formula	symmetry	case	theory	remark	result	measured
ordered Zr₀.₅Ti₀.₅S₂	No. 164	-	rev-vdW-DF2	-	formation energy -1.6 eV per atom	-
InGaAsP	Pmm2	-	PBE	-	electron effective mass 0.03 electron masses	-
MoSeTe	No. 186	-	rev-vdW-DF2	-	hole mass (harmonic mean over directions) 1.160 m_e	-
CuGeO2	P3m1	-	MACE-MPA-0 (machine-learned potential)	-	volume 13 Å³ per atom	-
SSeSn	-	sheet, two layers, parallel, Se over Se	PBE+D3(BJ)	-	binding energy of the two layers 0.329 J/m²	-
ordered Ba₀.₅Sr₀.₅PtAs	No. 164	-	PET-OMat-S (machine-learned potential)	-	volume 25 Å³ per atom	-
AgBi₂Cs₄Li	No. 12	1 + 1 superlattice	PET-MAD-S 1.6 (machine-learned potential)	-	shear modulus (Hill average) 5.72 GPa; Young's modulus (Hill average) 14.82 GPa; highest zone-centre vibration of the computed cell 426.1 cm⁻¹; Poisson's ratio (Hill average) 0.295; longitudinal speed of sound in a polycrystal 1.989 km/s; transverse speed of sound in a polycrystal 1.072 km/s	-
ordered Ga₀.₇₅Al₀.₂₅As	No. 38	-	PBEsol	-	formation energy -0.3 eV per atom	-
TaNbC	P3m1	-	revPBE	-	density of states within about 0.4 eV of the Fermi level 0.374 states/eV per atom	-
Br₆MgSn₂	No. 162	-	PET-OMat-S+D3(BJ) (machine-learned potential)	-	volume 31 Å³ per atom	-
C₂HfMoN₂Zr₂	No. 6	2 + 2 superlattice	PBEsol	-	volume 12 Å³ per atom	-
4H-SZn	-	-	PBE	-	hole mass (harmonic mean over directions) 0.399 m_e	SZn (wurtzite, P63mc): hole mass 0.6 m_e
ordered BaTe₀.₅Se₀.₅	No. 123	3 + 3 superlattice	LDA	-	hole mass (harmonic mean over directions) 0.396 m_e	-
cubic perovskite HfO₃Sr	-	-	PBEsol	-	density 7.591 g/cm³; mean distance to the nearest neighbour 2.218 Å; lattice constant a 4.096 Å; mean distance from Hf to its 6 nearest neighbours 2.048 Å	a = 4.08 Å (perovskite, cubic perovskite cell); HfO3Sr (perovskite): density 7.74 g/cm³ (from unit-cell volume)
Mn6Zn2CN	P4/mmm	-	PBE	-	density of states within about 0.4 eV of the Fermi level 0.949 states/eV per atom; spin polarisation near the Fermi level -23.09 %; largest spin moment on one atom 1.849 μB	-
ordered ZnTe₀.₂₅Se₀.₂₅S₀.₅	No. 115	1 + 1 superlattice	HSE06@PBE	-	calculated band gap 1.8 eV	-
AlSe₄V	No. 10	-	HSE06	-	magnetic moment 0.1 μB per atom	-
K₂PtSSe	No. 47	1 + 1 superlattice	PET-MAD-S 1.6 (machine-learned potential)	-	bulk modulus 34 GPa	-
CoNiCu	P3m1	-	PBE	-	magnetic moment 0.7 μB per atom	-
ordered Hf₀.₅Zr₀.₅VSiGe	No. 25	1 + 1 superlattice	PBEsol	-	calculated band gap 0.0 eV	-
ordered PbTe₀.₅Se₀.₅	No. 129	-	PBEsol	-	formation energy -0.4 eV per atom	-
Ba₂O₆PbZr	No. 123	1 + 1 superlattice	PBE	doubtful: the gap is so narrow that the bands may be inverted	hole mass (harmonic mean over directions) 1.545 m_e	-
ordered YTa₀.₅Nb₀.₅O₄	No. 3	1 + 1 superlattice	MACE-MPA-0 (machine-learned potential)	-	shear modulus (Hill average) 61.56 GPa; Young's modulus (Hill average) 160.8 GPa; highest zone-centre vibration of the computed cell 766.2 cm⁻¹; Poisson's ratio (Hill average) 0.306; longitudinal speed of sound in a polycrystal 5.907 km/s; transverse speed of sound in a polycrystal 3.124 km/s	-
ordered GaP₀.₅As₀.₅	No. 8	-	HSE06@PBE	-	calculated band gap 1.7 eV	GaP0.5As0.5 (alloy, F-43m): band gap 2.0 eV (300 K)